Compound, Space group, System, Functional, Atomic volume [Å³ per atom], experimental value
Cu2PtSc3, No. 123, -, hybrid DFT (HSE06), 17.5, -
ordered Al0.75Ga0.25O, No. 5, (001)-plane biaxial strain: +2%, hybrid DFT (HSE06), 13.3, -
Cs2F6NNa, No. 225, at a pressure of 3 GPa, DFT-PBEsol, 14.6, -
Fe2Nb4NiPtSn4, No. 82, -, MACE-MPA-0 (machine-learned potential), 18.3, -
Hf2O8Pb2Zr, No. 12, at a pressure of 15 GPa, PET-OMat-S (machine-learned potential), 14.2, -
AgLa2LiO2Te2, No. 115, -, hybrid DFT (HSE06), 21.9, -
Mo5Ta2Ti, No. 139, "ε_[110] = +1.6%, uniaxial", DFT-PBEsol, 15.9, -
S3Se5VW3, No. 156, -, rev-vdW-DF2, 19.3, -
Ca2CdPSb, Cmc21, -1% uniaxial strain along [100], DFT (r2SCAN), 27.0, -
C2TaZr, No. 12, -, DFT (LDA), 11.6, -
C4Cl6Ge2O4Ru, P21/c, at 4 GPa, optB88-vdW, 18.1, C4Cl6Ge2O4Ru (P21/c) at ambient pressure: volume = 22.58 Å³/atom (diffraction)
ordered BaMo0.5W0.5O3, No. 225, -, MACE-MPA-0 (machine-learned potential), 14.5, -
Co2PtW, No. 139, at a pressure of 5 GPa, SevenNet-l3i5 (machine-learned potential), 13.1, -
F3HSi, No. 173, at a pressure of 8 GPa, r²SCAN+D3(BJ), 10.0, -
33R-CSi, No. 160, (10-10)-plane biaxial strain: -1.2%, Vashishta (force field), 10.1, unstrained CSi (P3m1): volume = 10.35 Å³/atom (diffraction)
Al2O6Te, No. 162, -, DFT (r2SCAN), 9.2, -